Computed values

| Crystal | Symmetry | Case | Theory | Remark | Result | measured |
|---|---|---|---|---|---|---|
| Ni2SeS | P-6m2 | +3% uniaxial strain along [1-100] | DFT-PBE | - | near-Fermi-level density of states (DOS, window half-width ≈ 0.2 eV) 0.654 states/eV per atom; ⟨vF⟩ 3.518 10⁵ m/s; strain energy 2.336 meV atom⁻¹; σ (uniaxial, tension positive) 1.636 GPa | - |
| InCuPI | I2_12_12_1, #24 | - | PET-OMat-S (machine-learned potential) | - | Voigt–Reuss–Hill shear modulus 16.77 GPa; Hill Young's modulus EH 43.72 GPa | - |
| PdNi3Si4 | R3 | - | DFT-PBE | - | formation energy per atom -0.36 eV per atom | - |
| CoNiB2 | I-4m2, #119 | - | PET-OMat-S (machine-learned potential) | - | bulk elastic modulus 274 GPa | - |
| In3YN4 | Pm-3m, #221 | - | DFT (r2SCAN) | - | Voigt–Reuss–Hill shear modulus 108.5 GPa; Hill Young's modulus EH 269.7 GPa; second-order elastic constant C11 292.0 GPa; second-order elastic constant C12 116.3 GPa; second-order elastic constant C44 124.9 GPa; ν_VRH 0.243 | - |
| scheelite-type strontium tungstate | - | +3.6% strain along [001], no Poisson relaxation | DFT-PBEsol | - | frequency of the lowest Γ-point optical mode (negative values denote imaginary frequencies) 64.83 cm⁻¹; one-third of the trace of the high-frequency dielectric tensor 3.539; static refractive index n(0) averaged over directions 1.881; refractive index difference ne − no 0.016 | unstrained SrWO4 (I41/a): refractive index 1.8618 (at 589 nm, in the basal plane) |
| carbon dioxide | P6_222, #180 | - | DFT (r2SCAN) | - | average volume per atom 8.0 Å3/atom | CO2 (Pa-3): volume 14.82 Å³/atom (150 K, diffraction) |
| RhCu | P-6m2 | +2% biaxial strain in the (0001) plane, other dimensions held | CHGNet 0.3.0 (machine-learned potential) | - | strain energy 13.93 meV atom⁻¹; avg. in-plane stress (+ = tension) 7.966 GPa | - |
| SnVN2F2 | Pm | - | DFT-PBEsol | - | total magnetic moment per atom 0.17 μB/atom | - |
| CuIn2SbS2 | I-4m2 | - | LAK | doubtful: it includes the strain energy of another functional's geometry | formation energy per atom -0.49 eV per atom | - |
| Bi2Te2Se | R-3m, #166 | -4.5% (0001) biaxial strain | SevenNet-0+D3(BJ) (machine-learned potential) | - | strain energy 21.29 meV atom⁻¹; avg. in-plane stress (+ = tension) -2.428 GPa | - |
| RbOH | Cmcm | +2% biaxial strain in the (001) plane | DFT-PBE | without LO-TO splitting | highest Γ-point phonon frequency 3703 cm⁻¹ | - |